Fr2Cu3NiF10 in P-1
functional: HSE06 hybrid DFT
calculated smallest valence-to-conduction band separation at the same k-point: 4.44 eV
calculated Eg (with SOC): 4.28 eV

In4Sn3O12 in P1
functional: GW (G₀W₀@r²SCAN)
calculated smallest valence-to-conduction band separation at the same k-point: 3.07 eV
Z(VBM): 0.76
quasiparticle weight at the conduction band minimum: 0.83
calculated Eg (with SOC): 3.03 eV
calculated min. direct gap (incl. SOC): 3.07 eV
measured: In4Sn3O12 (alloy, R-3): optical gap = 3.8 eV (film, UV absorption edge)

Mg6CoTe2 in P-62m
functional: r2SCAN meta-GGA
calculated smallest valence-to-conduction band separation at the same k-point: 0.47 eV

ZrIBr in P21/m
functional: HSE06 hybrid DFT
calculated smallest valence-to-conduction band separation at the same k-point: 0.71 eV
calculated Eg (with SOC): 0.60 eV
calculated min. direct gap (incl. SOC): 0.72 eV

LiBa3TaO6 in R-3c
functional: HSE06 hybrid DFT
calculated smallest valence-to-conduction band separation at the same k-point: 4.86 eV
calculated Eg (with SOC): 4.86 eV
calculated min. direct gap (incl. SOC): 4.86 eV

InTeSe in P21/c
functional: HSE06 hybrid DFT
calculated smallest valence-to-conduction band separation at the same k-point: 1.52 eV
calculated Eg (with SOC): 1.33 eV
calculated min. direct gap (incl. SOC): 1.45 eV

Sr4CdF10 in I4/m
functional: r2SCAN meta-GGA
calculated smallest valence-to-conduction band separation at the same k-point: 6.15 eV

YGa3Br6 in P21/c
functional: r²SCAN+rVV10
calculated smallest valence-to-conduction band separation at the same k-point: 3.17 eV

Na3AgH4 in Pmn21
functional: HSE06 hybrid DFT
calculated smallest valence-to-conduction band separation at the same k-point: 3.55 eV
calculated Eg (with SOC): 3.54 eV

FeHfCl6 in C2/c
functional: HSE06 hybrid DFT
calculated smallest valence-to-conduction band separation at the same k-point: 3.62 eV
calculated Eg (with SOC): 3.59 eV

Ba2Hf3O8 in C2/m
functional: GW (G₀W₀@r²SCAN)
calculated smallest valence-to-conduction band separation at the same k-point: 6.46 eV
Z(VBM): 0.77
quasiparticle weight at the conduction band minimum: 0.84
calculated Eg (with SOC): 6.34 eV
calculated min. direct gap (incl. SOC): 6.44 eV

C20H14F2 in P21/c
functional: HSE06 hybrid DFT
calculated smallest valence-to-conduction band separation at the same k-point: 3.16 eV
calculated Eg (with SOC): 3.12 eV

BaAuScTe2Se in Cmcm
functional: r²SCAN+rVV10
calculated smallest valence-to-conduction band separation at the same k-point: 0.78 eV
calculated Eg (with SOC): 0.49 eV

CaRu2O6 in Pnma
functional: HSE06 hybrid DFT
calculated smallest valence-to-conduction band separation at the same k-point: 1.43 eV

Ta2PdS6 in C2/m
functional: HSE06 hybrid DFT
calculated smallest valence-to-conduction band separation at the same k-point: 0.66 eV
calculated Eg (with SOC): 0.31 eV
calculated min. direct gap (incl. SOC): 0.67 eV
measured: Ta2PdS6 (C2/m): band gap = 0.82 eV (nanostructure, 3 layers)

CsAlS3 in Cc
functional: HSE06 hybrid DFT
calculated smallest valence-to-conduction band separation at the same k-point: 3.76 eV
calculated Eg (with SOC): 3.64 eV